* PtS2 (platinum(IV) sulfide) (P-3m1), +3% strain applied along the [1-100] axis: optB88-vdW (remark: without LO-TO splitting) highest-frequency Γ mode without LO–TO splitting 333 cm^-1 [experiment: PtS2 (P-3m1): highest zone-centre phonon = 343 cm⁻¹ (film, Raman)]